Computed values

Hf2TiMoN2 (space group Amm2) by PET-OMAD-S (machine-learned potential) -> formation energy -1.22 eV/atom
NpRh2Ge2 (100) (space group I4/mmm), 4.0-Å-thick slab by DFT (LDA) (remark: doubtful: the result may have an error that comes from the set-up or the analysis) -> largest spin moment on one atom 3.353 μB
La8As4PSe3 (space group R-3m), Sr substituting for La (next to 3 As and 3 Se), 1 in 16 by DFT-PBEsol -> substitution energy 0.40 eV
Mg3ZnO4 (space group Cm) by DFT-r2SCAN -> lattice constant a 11.66 Å, lattice constant b 3.275 Å, lattice constant c 5.655 Å
Ba2PdSn6 (space group P-3m1) by HSE12s -> theoretical band gap 0.00 eV
SnPtO4 (110) (space group I41md), 11.6-Å-thick slab by SCAN+rVV10 -> theoretical smallest direct gap 0.623 eV
Pt4Au (space group C2/m) by DFT-PBEsol -> bulk modulus 261 GPa
Zn6S2TeSe3 (space group P1) by Stillinger-Weber (force field) -> transverse speed of sound in a polycrystal 2.593 km/s, elastic Debye temperature 304.5 K
In8Te3Se4S (space group P3m1), neutral In vacancy defect (Vac_In) (site 4 of 8), supercell of 48 atoms by rVV10 (remark: doubtful) -> net spin moment of the cell 0.424 μB, largest spin moment on one atom 0.043 μB
PdIrTe3 (space group Cmc21) by PET-OMat-S (machine-learned potential) (remark: without LO-TO splitting) -> highest zone-center phonon frequency 187 cm-1
Sr3PbO5 (space group P-43m) by DFT-PBEsol -> formation energy -2.10 eV/atom
Sr2TaNb4O9 (space group P4/mmm), substitutional N on the O site (N_O) (next to 2 Ta), 1/18 substitution by HSE03 -> density of states within about 0.4 eV of the Fermi level 0.118 states/eV per atom
Mn5Cr3Co4Ge4 (space group P-43m) by DFT-r2SCAN -> density of states within about 0.4 eV of the Fermi level 0.701 states/eV per atom, spin polarisation near the Fermi level -14.77 %, largest spin moment on one atom 3.301 μB
copper germanium selenide (space group P31m), neutral Ge vacancy defect (Vac_Ge), supercell of 36 atoms by DFT-PBEsol -> density of states within about 0.4 eV of the Fermi level 0.424 states/eV per atom
Pb3Se2Te (110) (space group P2/m), 7.6-Å-thick slab by mBEEF -> ionization energy 5.18 eV
Nowotny–Juza lithium zinc arsenide by DFT-HSE06 -> theoretical band gap 1.51 eV; vs lab value: band gap 1.51 eV (300 K, optical absorption edge)
SnGe (space group Cm), substitutional Bi on the Ge site (Bi_Ge) (next to 2 Ge and 2 Sn), 1/18 substitution by PBEsol+D3(BJ) (remark: doubtful: it includes the strain energy of another functional's geometry) -> substitution energy 0.62 eV
Cu2InAlTe4 (space group I-42m), (100) surface, 15.2 Å film by DFT-PBEsol -> theoretical smallest direct gap 0.631 eV
CaAg2S2 (space group P-3m1) by LDA+SOC -> volume 19.0 Å³/atom
Mo2RuTe4 (space group P-1) by HSEsol (remark: doubtful) -> mean electron effective mass 0.82 m_e
Co3Al (space group Fm-3m), substitutional Cu on the Co site (Cu_Co) (next to 4 Al and 4 Co), 1/24 substitution by DFT-r2SCAN -> density of states within about 0.4 eV of the Fermi level 0.791 states/eV per atom, spin polarisation near the Fermi level -61.23 %, net spin moment of the cell 37.37 μB, largest spin moment on one atom 2.056 μB
Sn5Ge2Si9 (space group P1), neutral Si-on-Ge antisite defect (Si_Ge) (next to 1 Ge, 1 Si and 2 Sn), 32-atom supercell, referenced to the pure elements by DFT-PBEsol -> formation energy 0.05 eV
Sr2CoPtO6 (100) (space group I4/m), 5.2-Å-thick slab by DFT (LDA) (remark: doubtful: it includes the strain energy of another functional's geometry) -> surface energy 1.20 J/m2
Ca5Ga2Al (space group Fmmm) by SCAN+rVV10 -> density of states within about 0.4 eV of the Fermi level 0.763 states/eV per atom
B20 cobalt monosilicide, substitutional Nb on the Co site (Nb_Co), 1/16 substitution by DFT-PBEsol -> substitution energy 2.77 eV
In2Sb2S3Te3 (space group Pm) by r²SCAN+rVV10 -> density of states within about 0.2 eV of the Fermi level 0.195 states/eV per atom
W2Si (space group P-31m) by mBEEF -> density of states within about 0.4 eV of the Fermi level 0.431 states/eV per atom
Ga3BP4 (space group Pmm2) by PET-OMAD-S (machine-learned potential) -> formation energy -0.30 eV/atom
Ca2Ir2InSn3 (010) (space group Cm), 6.5-Å-thick slab by HSE12s (remark: doubtful) -> density of states within about 0.2 eV of the Fermi level 0.575 states/eV per atom
Ti3GaCN (space group P-3m1) by DFT-r2SCAN -> density of states within about 0.4 eV of the Fermi level 0.392 states/eV per atom
Rb2PdO2 (010) (space group Immm), 9.2-Å-thick slab by DFT-PBEsol -> electron affinity 2.46 eV
CdSn2Te3 (space group I4/mmm), substitutional Bi on the Sn site (Bi_Sn), 1/10 substitution by DFT-r2SCAN -> lattice constant a 4.447 Å, lattice constant c 18.85 Å, mean distance from the doped site to its 6 nearest neighbours 3.154 Å, change in volume per atom 0.653 %